Calculated properties

compound & space group & case & functional & result & experimental value \\
\hline
rhombohedral AlNb$_{3}$(AsO$_{4}$)$_{6}$ & R3, no. 146 & - & r²SCAN & ab-plane effective electron mass 6.5 m_0; electron effective mass along c 9.1 m_0 & - \\
monoclinic TlPHS$_{3}$ & C2/m, no. 12 & - & r²SCAN & theoretical band-gap energy 2.5 eV & - \\
orthorhombic Mg$_{2}$Cu & Fddd, no. 70 & - & r²SCAN & PDOS(E$_{F}$) of copper 3d orbitals per eV per atom of Cu 0.058 & - \\
tetragonal Ni$_{6}$AlAs & P4/mmm, no. 123 & - & r²SCAN & interband part of Im ε(ω) at a photon energy of 0.5 eV 38; interband part of Im ε(ω) at a photon energy of 0.75 eV 45; interband part of Im ε(ω) at a photon energy of 1 eV 59; interband part of Im ε(ω) at a photon energy of 1.25 eV 64; interband part of Im ε(ω) at a photon energy of 1.5 eV 58; interband part of Im ε(ω) at a photon energy of 2 eV 27 & - \\
orthorhombic GdCoSi$_{2}$ & Cmcm, no. 63 & - & r²SCAN & minimum Co–Si interatomic distance 2.22 Å; minimum Gd–Si interatomic distance 3.03 Å & - \\
monoclinic Na$_{4}$LiIO$_{6}$ & C2/m, no. 12 & - & r²SCAN & convex hull distance ΔE$_{hull}$ 5 meV/atom; E$_{coh}$ per atom 3.52 eV atom⁻¹; crystal density 3.82 g/cm³; E$_{form}$ (SOC) -1.494 eV atom⁻¹ & - \\
orthorhombic Zr$_{6}$NiC$_{4}$ & Cmcm, no. 63 & - & r²SCAN & ε$_{1}$ at 633 nm 3.7; imaginary dielectric function ε$_{2}$(633 nm) 13 & - \\
Ag2AlAsSe4 & I-4 & - & r²SCAN+SOC & spin-splitting energy ΔE (VB) 82 meV; SOC-induced conduction-band spin splitting 3 meV & - \\
FeHBr4 & Cc & - & r²SCAN+U+rVV10 shifted to the HSE06 gap & index of refraction at 589 nm for light polarized perpendicular to the ab-plane 2.02; RI at 589 nm (along a) 2.06; refractive index n$_{b}$ at 589 nm 2.23 & - \\
cubic NbMn$_{4}$Al & F-43m, no. 216 & - & r²SCAN & perceptual lightness L* 83; CIELAB a* 1; b* value 3; CIELAB chroma 3 & - \\
orthorhombic Ni$_{4}$GaP & Pmc2$_{1}$, no. 26 & - & r²SCAN & R(450 nm) 53 %; R(550 nm) 53 %; R(633 nm) 54 %; R(650 nm) 54 % & - \\
Y6Ni2Ru & Immm & - & r²SCAN & number of interstitial electrons per formula unit 0.53 & - \\
SrLaNi4 & F-43m & - & r²SCAN & interband part of Im ε(ω) at a photon energy of 3 eV 16; interband part of Im ε(ω) at a photon energy of 5 eV 9.1 & - \\
orthorhombic ordered Ta$_{0.0625}$Nb$_{0.9375}$ & Cmmm, no. 65 & - & r²SCAN & density of states at the Fermi level 1.37 per eV per atom & - \\
orthorhombic Ni$_{6}$Zn$_{5}$Ge & Cmmm, no. 65 & - & r²SCAN & average Bader volume per Ni atom 11.9 Å^3; average Bader volume per Zn atom 11.1 Å^3; average Bader volume per Ge atom 13.1 Å^3 & - \\
hexagonal K$_{3}$Ir$_{2}$H$_{9}$ & P6$_{3}$/mmc, no. 194 & recoil-free γ-ray resonance absorption by iridium-193 & r²SCAN & Ir isomer shift relative to Ir metal 0.47 mm/s & - \\
tetragonal TiPd$_{4}$Zn$_{5}$ & P4/mmm, no. 123 & - & r²SCAN & PDOS(E$_{F}$) of titanium 3d orbitals per eV per atom of Ti 1.19; PDOS(E$_{F}$) of palladium 4d orbitals per eV per atom of Pd 0.20; PDOS(E$_{F}$) of zinc 3d orbitals per eV per atom of Zn 0.009 & - \\
tetragonal diiron arsenide & P4/nmm, no. 129 & - & r²SCAN & bulk elastic modulus 106 GPa & bulk modulus 168.6 GPa (high-pressure synchrotron X-ray diffraction) \\
trigonal EuBe$_{2}$P$_{2}$ & P-3m1, no. 164 & - & r²SCAN & plasma energy 1.61 eV; rms electron group velocity at E$_{F}$ 2.85 ×10⁵ m/s; product of resistivity and mean free path 63.6 ×10⁻¹⁶ Ω m²; minimum plasma energy ħω_p 0.86 eV; ω$_{p}$,max 1.87 eV; ρλ product along the best axis 49.6 ×10⁻¹⁶ Ω m² & - \\
triclinic (H$_{3}$O)PF$_{6}$ & P-1, no. 2 & - & r²SCAN+rVV10 & hole effective mass m$_{h}$* at 28° to the [111] axis 6.7 m_0; hole effective mass m$_{h}$* at 12° to the [1−1−1] axis 13 m_0 & - \\
tetragonal PtAg$_{5}$Au$_{4}$ & P4/mmm, no. 123 & - & r²SCAN & elastic shear modulus 31.8 GPa; Young modulus 88.5 GPa; Poisson's ratio 0.39; crystal density 14.8 g/cm³; K 136 GPa; universal elastic anisotropy (A$_{U}$) 1.0 & - \\
hexagonal ScNi$_{2}$Al$_{3}$ & P6/mmm, no. 191 & - & r²SCAN & density of states at the Fermi level 0.40 per eV per atom & - \\
rock-salt manganese monotelluride & - & - & r²SCAN+rVV10 & ∂E$_{g}$/∂p -18.9 meV/GPa; theoretical band gap volume deformation potential 1.10 eV; logarithmic volume derivative of the magnetic moment 0.23; K 58.1 GPa & MnTe (P63/mmc): bulk modulus 54 GPa \\
KPaPd2Sb2 & P-3m1 & - & r²SCAN+rVV10 & V/N 26 Å3/atom & - \\